DFT results

KScZr₂O₆ (Pmm2) by PBEsol → formation energy -3.12 eV/atom
FeP (Pnma), on the lattice of FeAs by PBE → magnetic moment 0.00 μB/atom
Na2PtH4 (I4/mmm), +1.5% biaxial strain in the (100) plane by PBE → theoretical band gap 2.11 eV
Sr₂AgGaO₄ (P4/mmm), at the lattice parameters of Sr₂AgInO₄ by PBE (remark: doubtful) → theoretical band gap 0.63 eV
NbWC₂ (Pmm2) by PBEsol → density of states within about 0.2 eV of the Fermi level 0.619 states/eV per atom, mean Fermi velocity 3.643 10⁵ m/s
Y₂Re₄SiGeC₂ (Amm2) by PBEsol → density of states within about 0.2 eV of the Fermi level 0.472 states/eV per atom
ReMoTe₄, atomically thin sheet by LDA → density of states within about 0.2 eV of the Fermi level 0.356 states/eV per atom
C15 MgZn2 (Fd-3m), started as Fd-3m by PBEsol → volume 15.9 Å³/atom [experiment: MgZn2 (P63/mmc): volume 16.23 Å³/atom (diffraction)]
PtNiGeSi (Pm), (010) biaxial strain, ε = -2% by PBE → density of states within about 0.2 eV of the Fermi level 0.352 states/eV per atom, energy relative to the unstrained cell 7.150 meV/atom, mean in-plane stress, positive in tension -4.041 GPa
Mg4SiGe (R-3m), +1.6% biaxial strain in the (0001) plane, other dimensions held by PBE0@PBE → theoretical smallest direct gap 1.872 eV
zinc-blende CdTe (F-43m), +2% biaxial strain in the (111) plane by PBEsol+D3 → volume 33.5 Å³/atom [experiment: unstrained CdTe (F-43m): volume 34.01 Å³/atom (diffraction)]
GeS, atomically thin sheet by rev-vdW-DF2 (remark: doubtful) → electron effective mass 0.25 m_e
Be₄ReGa (F4̄3m) by r²SCAN → density of states within about 0.2 eV of the Fermi level 0.513 states/eV per atom
NaMnH₃ (Pm3̄m), (111) biaxial strain, ε = +1.5% by LDA (VWN) (remark: not the ground state) → largest spin moment on one atom 3.698 μB
chalcopyrite AgGaSe₂ (I4̄2d) by r²SCAN → density 5.604 g/cm³, mean distance to the nearest neighbour 2.480 Å, lattice constant a 6.009 Å, lattice constant c 11.01 Å, mean distance from the Se site to its 4 nearest neighbours 2.536 Å [experiment: density 5.84 g/cm³ (chalcopyrite, X-ray), a = 5.992, c = 10.883 Å (diffraction)]
Mg₂Zn (P6̄2m) by PBE → volume 19.6 Å³/atom